{"formula": "monoclinic ThSiO4", "sg": "P21/c, No. 14", "xc": "r2SCAN meta-GGA", "volume [Å³/atom]": 12.4, "experiment": "volume = 12.38 Å³/atom (diffraction)"}
{"formula": "Y2FeAlC", "sg": "P4/mmm", "xc": "r2SCAN meta-GGA", "states at the Fermi level per eV per atom of its element (Y 4d)": 0.48, "states at the Fermi level per eV per atom of its element (Fe 3d)": 0.45, "states at the Fermi level per eV per atom of its element (Al 3p)": 0.47, "states at the Fermi level per eV per atom of its element (C 2p)": 0.15}
{"formula": "orthorhombic HfNbMo4", "sg": "Cmmm, No. 65", "xc": "r2SCAN meta-GGA", "mean interband ε2 from 800 to 2500 nm": 41}
{"formula": "orthorhombic Ca5In2Ga2", "sg": "Cmce, No. 64", "xc": "r2SCAN meta-GGA", "interband ε2 (3 eV)": 5.9, "interband ε2 (5 eV)": 5.2}